DFT results

KMoB2O6 in #148 by r²SCAN+U → energy of formation -2.37 eV/atom
In2MgBa2 in #12 by r2SCAN → colour CIELAB (L*) 76, colour CIELAB (a*) -1, colour CIELAB (b*) 1, colour CIELAB (C*) 2
Na6CdGe2 in C2/m by r2SCAN → reflectance (450 nm) 48 %, reflectance (550 nm) 48 %, reflectance (633 nm) 50 %, reflectance (650 nm) 50 %
Ru3Ni3Nb2 in #47, ruthenium-99 Mössbauer spectra by r2SCAN → mean isomer shift against Ru metal 0.03 mm/s
Ru2VHf in #225 by r2SCAN → mean Bader basin volume (Hf) 12.1 Å³, mean Bader basin volume (V) 10.3 Å³, mean Bader basin volume (Ru) 19.2 Å³
C18H34N4O6 in P-1 by r²SCAN+rVV10 → nearest neighbours (H–N) 1.02 Å, nearest neighbours (C–H) 1.09 Å, nearest neighbours (C–O) 1.24 Å
Y8Ge3PS4 in R-3m by r2SCAN → states at the Fermi level per eV per atom of its element (Y 4d) 0.24, states at the Fermi level per eV per atom of its element (Ge 4s) 0.001, states at the Fermi level per eV per atom of its element (Ge 4p) 0.14, states at the Fermi level per eV per atom of its element (P 3p) 0.043, states at the Fermi level per eV per atom of its element (S 3p) 0.040
Zn3Ti4 in #191 by r2SCAN → unscreened plasma energy of free electrons 4.35 eV, least unscreened plasma energy over polarisations 3.93 eV, lowest plasmon 15.35 eV, plasmonic quality −ε1/ε2 at 633 nm 0.16, sunlight absorbed by an opaque piece 40 %, daylight through a 10 nm film 25 %
PtNi3La2Si4 in #115 by r2SCAN → mean Bader charge (La) 1.53 e, mean Bader charge (Ni) -0.59 e, mean Bader charge (Pt) -1.57 e, mean Bader charge (Si) 0.07 e
ZrSi2 in #180 by r2SCAN → volume 16.6 Å³/atom; vs experiment: ZrSi2 (Cmcm): volume 16.71 Å³/atom (diffraction)
FeHfMgSc in #99 by r2SCAN → colour CIELAB (L*) 78, colour CIELAB (a*) -1, colour CIELAB (b*) 2, colour CIELAB (C*) 3
Al2InY2 in #65 by r2SCAN → colour CIELAB (L*) 78, colour CIELAB (a*) 3, colour CIELAB (b*) -1, colour CIELAB (C*) 4